Calculated properties

Crystal & Symmetry & Case & experiment & Theory & Remark & Result \\
\hline
stannite Cu2CdGeS4 & - & - & Cu2CdGeS4 (Pmn21): volume 19.85 Å³/atom (diffraction) & DFT (r2SCAN) & - & V/N 19.8 Å3/atom \\
H1 I2 Sc1(0001) & P63/mmc, hexagonal & - & - & r2SCAN+rVV10 & - & semi-local DFT electron affinity (EA) 3.32 eV; semilocal ionization energy 5.55 eV \\
MoAs2O6 & Aea2 & - & - & r2SCAN+rVV10 & - & theoretical density 4.50 g/cm3; formation energy ΔEcp relative to the most competing phases 32 meV atom⁻¹; energy of cohesion 4.84 eV/atom \\
CuAu-I GaAlAs2 & - & - & - & DFT (r2SCAN) & - & theoretical density 4.49 g/cm3; formation energy ΔEcp relative to the most competing phases 4 meV atom⁻¹ \\
In1 O19 Ta7 & P-6c2, hexagonal & - & - & DFT (r2SCAN) & - & r2SCAN high-frequency relative permittivity 5.21 \\
Bi2 Ce3 S1 & Immm, orthorhombic & - & - & DFT (r2SCAN) & the magnetic order is undecided & maximum atomic magnetic moment μ_max 1.08 μ_B; μ0M 0.21 T; Fermi-level spin polarization magnitude 49 %; energy of the lowest non-ferromagnetic order relative to the ferromagnetic state 0.0 meV per magnetic atom \\
Ru4 Si1 V3(11-20) & R-3m, rhombohedral & - & - & DFT (r2SCAN) & - & surface energy γ 2.52 J/m2 \\
Ag2Ga2TeS3 & C2 & - & - & hybrid DFT (HSE06) & - & calculated VBM–CBM gap 1.95 eV \\
Ba8 Nb4 O24 Ti3 & P3m1, trigonal & - & - & a search for surface states (r2SCAN) & a learned potential puts a cut that couldn't be used 0.31 J/m² lower & calculated band gap narrowing due to unoccupied surface states 0.00 eV; calculated energy by which filled surface states extend into the bandgap 0.19 eV; calculated part of the energy gap Eg taken up by surface states 0.19 eV \\
olivine-type NaGdGeO4 & - & - & - & r2SCAN+rVV10 & - & bulk modulus B 94 GPa \\
Li1 Sb1 Se3 Sn1 & P3m1, trigonal & - & - & hybrid DFT (HSE06) & - & calculated minimum direct band gap 0.37 eV; calculated band gap with SOC 0.27 eV \\
Ga16 La7 Mo1 O36 & Cm, monoclinic & - & - & DFT (r2SCAN) & - & theoretical density 5.97 g/cm3; formation energy ΔEcp relative to the most competing phases 72 meV atom⁻¹; energy of cohesion 5.54 eV/atom \\
Cr3 Pd13 & Amm2, orthorhombic & - & - & DFT (r2SCAN) & - & formation enthalpy -0.11 eV/atom \\
CrB-type ScSi(010) & Cmcm, orthorhombic & - & - & DFT (r2SCAN) & on (010), N next to Sc, H to Sc and Si & r²SCAN barrier height ΔE‡ for dissociating adsorbed NH3 1.09 eV; dissociative adsorption barrier of gas-phase NH3 (r2SCAN) 0.19 eV; r2SCAN transition-state energy for NH3 dissociation 0.188 eV \\
Si3 Ta2 V3(321) & Ibam, orthorhombic & - & - & DFT (r2SCAN) & - & surface energy γ 2.60 J/m2 \\
Ru3 Sc5(10-10) & P63/mcm, hexagonal & - & - & DFT (r2SCAN) & - & surface energy γ 1.44 J/m2 \\
tetragonal HgO & - & - & HgO (Pnma): formation enthalpy -90.8 kJ/mol (298 K) & DFT (r2SCAN) & - & formation enthalpy -0.24 eV/atom \\
Hf6CoAl2 & P-62m & (11-20) surface & - & DFT (r2SCAN) & on the first side of (11−20), next to Hf & r²SCAN barrier height ΔE‡ for dissociating adsorbed H2 0.09 eV; E_ads(dissociated H2, adjacent fragments, r2SCAN) -1.72 eV; r2SCAN transition-state energy for H2 dissociation -0.33 eV \\
Se2 Si1 Sr2 Te2 & P21/m, monoclinic & - & - & r2SCAN+rVV10, with faces that a learned potential relaxed and DFT didn't & - & nanoparticle formation energy ΔEf at a size of 5 nm, using slab models relaxed only with a machine-learned interatomic potential -1.318 eV/atom \\
Cd1 Ga1 Sb1 Se1 & Pca21, orthorhombic & - & - & a fit to the RPA's screening (on r2SCAN's bands) & - & screening wave vector 1.15 Å⁻¹ \\
Cu1 Pd5 Se8(111) & F-43m, cubic & same orientation, cut at a different position & - & DFT (r2SCAN) & - & surface energy γ 0.54 J/m2 \\
N4 Sc1 Zr3 & Pm-3m, cubic & - & - & DFT (r2SCAN) & - & bulk modulus B 254 GPa \\
Ga2 Y1(0001) & P6/mmm, hexagonal & - & - & r2SCAN+rVV10 & - & surface energy γ 1.80 J/m2 \\
Mg32 Rh31 Si32 Ti1 & Cm, monoclinic & - & - & DFT (r2SCAN) & - & formation enthalpy -0.72 eV/atom \\